compound & symmetry & system & experimental value & functional & calculated smallest valence-to-conduction band gap at the same k-point [eV] \\
\hline
WS2 & P63/mmc & biaxially strained by -0.5% in the (0001) plane & WS2 (P63/mmc): smallest direct gap 1.97 eV (roughly, as the A exciton's energy, at an unstated temperature, by spectroscopic ellipsometry, on exfoliated multilayer flakes) & GFN1-xTB (tight binding) & 2.239 \\